First-principles data

formula, symmetry, case, functional, remark, result, experimental value
monoclinic TaBiBa2O6, -, +2% equibiaxial strain in (100), DFT (r2SCAN), -, lowest zone-center optical phonon frequency (negative if imaginary) -67.11 1/cm; one-third of the trace of the high-frequency dielectric tensor 5.159; polarization-averaged long-wavelength refractive index 2.271, -
NaRhS2, R-3m, -, DFT (r2SCAN), -, E_f -0.94 eV atom⁻¹, -
Zr4Pt4PbGeSn2, "Cm, No. 8", -, PET-OMAD-S (machine-learned potential), -, bulk modulus B 136 GPa, -
In6As5N, P31m, -, MACE-MPA-0 (machine-learned potential), -, longitudinal wave speed cL in a polycrystal 4.016 km s⁻¹; vt (polycrystal) 2.059 km s⁻¹; Debye temperature (elastic) 229.8 K, -
Zn4HgSSe4, "R3m, No. 160", "biaxially strained by +1% in the (10-10) plane, cell otherwise fixed", DFT-PBEsol, -, energy relative to the unstrained structure 2.091 meV per atom; avg. in-plane stress (+ = tension) 1.434 GPa, -
AlGa2Sb3, "I-4m2, No. 119", +3.6% [100] uniaxial strain, DFT (r2SCAN), -, volume 29.6 Å³ per atom, -
PdRb2F6, "P-3m1, No. 164", -, r²SCAN+D3(BJ), -, E_f -2.36 eV atom⁻¹, -
Be4TeSe3, "Amm2, No. 38", -, GFN1-xTB (tight binding), -, volume 19.1 Å³ per atom, -
L12 Rh3Nb, -, +1.5% equibiaxial strain in (110), hybrid DFT (HSE06), -, volume 14.5 Å³ per atom, unstrained Rh3Nb (Pm-3m): volume 14.34 Å³/atom (diffraction)
VHfCa2Sb4, "P2/m, No. 10", -, DFT-PBEsol, -, DOS within ~0.2 eV of EF 0.575 states/eV per atom; spin polarisation near the Fermi level 60.38 %; isotropic shear modulus μ (Hill approximation) 26.74 GPa; modulus of elasticity (Hill average) 69.71 GPa; maximum local spin moment 1.725 μ_B; ν (Hill average) 0.304, -
Bi4Sb2S3, P-3m1, +1.5% biaxial strain in the (0001) plane, PET-OMat-S+D3(BJ) (machine-learned potential), -, volume 28.1 Å³ per atom, -
InSc2La2N5, "R3m, No. 160", -, DFT (r2SCAN), -, volume 14.3 Å³ per atom, -
HfRhPtAl, I-4m2, -, DFT-PBEsol, -, elastic stiffness constant C13 172.8 GPa; elastic stiffness constant C33 310.5 GPa; elastic stiffness constant C44 72.79 GPa; unscreened plasma energy averaged over polarisation directions 2.537 eV; orientationally averaged ρλ figure of merit 40.74 10⁻¹⁶ Ω m²; c-axis resistivity–mean free path product 22.19 10⁻¹⁶ Ω m², -
LuCuSi, P63/mmc, -, hybrid DFT (HSE06), -, volume 17.7 Å³ per atom, volume 17.33 Å³/atom (diffraction)
CaSr2BaSeS3, "Pm, No. 6", -, AM05, -, volume 28.2 Å³ per atom, -
antipolar orthorhombic HfO2, -, -, DFT-PBEsol, -, E_f -3.55 eV atom⁻¹, "HfO2 (monoclinic, P21/c): formation enthalpy -1144.7 kJ/mol, or -3.9547 eV/atom (298 K)"
Ta4TiW5, P4/mmm, -, DFT-PBEsol, -, volume 16.3 Å³ per atom, -
Ga4InP3As2, "I-4m2, No. 119", -, hybrid DFT (HSE06), -, volume 22.4 Å³ per atom, -
Sr2OIBr, "Ima2, No. 46", +1.5% equibiaxial strain in (100), r²SCANh, -, volume 30.8 Å³ per atom, -
CsGeF3, "P2_1/m, No. 11", -, DFT-PBEsol, -, bulk modulus B 14 GPa, -
InZnSc2, "Fm-3m, No. 225", lattice fixed to that of Sc2ZnAl, HSEsol, -, DOS within ~0.2 eV of EF 0.492 states/eV per atom; average vF 4.189 10⁵ m/s, -
Mg2CuGaSe4, I-42m, -, DFT (r2SCAN), without LO-TO splitting, highest optical phonon frequency at Γ 304 1/cm, -
SnSrS2, "P4/mmm, No. 123", -, hybrid DFT (HSE06), -, elastic stiffness constant C13 19.47 GPa; elastic stiffness constant C33 127.2 GPa; elastic stiffness constant C44 19.27 GPa; ν (Hill average) 0.263; longitudinal wave speed cL in a polycrystal 4.731 km s⁻¹; vt (polycrystal) 2.683 km s⁻¹, -
YAu2Zn3, P6/mmm, -, SevenNet-l3i5 (machine-learned potential), without LO-TO splitting, highest optical phonon frequency at Γ 205 1/cm, -
WVNb, "P-3m1, No. 164", -, SevenNet-0 (machine-learned potential), -, lowest zone-center optical phonon frequency (negative if imaginary) 75.78 1/cm, -
ScYLa2O6, "P1, No. 1", -, HSE06+BSE, doubtful, Eb (lowest direct exciton) 0.722 eV; lowest dipole-allowed exciton energy 5.111 eV; refractive index at 589 nm including excitonic effects 2.030, -
SnIn2CdO6, "R-3, No. 148", -, DFT (r2SCAN), without LO-TO splitting, highest optical phonon frequency at Γ 663 1/cm, -
MgRuAl, Pmmm, -, SCAN, -, E_f -0.36 eV atom⁻¹, -
Zr2Te3SeCl4, Cm, +4.5% shear strain between [100] and [010], DFT-PBEsol, doubtful: it relaxed to a cell whose proportions differ from the given one's by over 8%; without LO-TO splitting, highest optical phonon frequency at Γ 281 1/cm, -
N, P63/mmc, -, BEEF-vdW, without LO-TO splitting, highest optical phonon frequency at Γ 2429 1/cm, N2 (Pa-3): highest zone-centre phonon 2328 cm⁻¹ (Raman)
In8Au3Ni, "Pm-3m, No. 221", -, DFT (LDA), -, volume 21.3 Å³ per atom, -
Sb2SnSe5, P1, -1.6% biaxial strain in the (001) plane, GW (G0W0@HSE06), -, theoretical E_gap 2.47 eV, -